First-principles data

| crystal | space group | system | functional | volume [Å³ per atom] | experiment |
|---|---|---|---|---|---|
| ZnGeO3 | #38 | +0.8% axial strain in the [010] direction | r²SCAN+D3(BJ)-ATM | 14.1 | - |
| TaAu2 | #139 | - | r²SCAN | 17.3 | - |
| In2BAlAs4 | #160 | - | GGA-PBEsol | 23.1 | - |
| ScAl4N5 | #87 | - | PET-MAD-S 1.6 (machine-learned potential) | 8.9 | - |
| Ga2TeSe | #160 | - | rev-vdW-DF2 | 27.8 | - |
| MgZnHfO4 | #8 | - | PBEsol+U | 12.6 | - |
| CdAlBiTe | #8 | - | PET-MAD-S 1.6+D3(BJ) (machine-learned potential) | 33.1 | - |
| NiAg2 | #139 | - | GGA-PBEsol | 14.5 | - |
| LaAgPt2Al2 | #66 | - | HSE | 18.8 | - |
| Al2B3N5 | #160 | at 5 GPa | r²SCAN | 7.6 | - |
| SrLaAg2Si2 | #164 | - | HSE | 24.5 | - |
| KCuC2 | #131 | - | r²SCAN | 22.5 | volume 22.92 Å³/atom (diffraction) |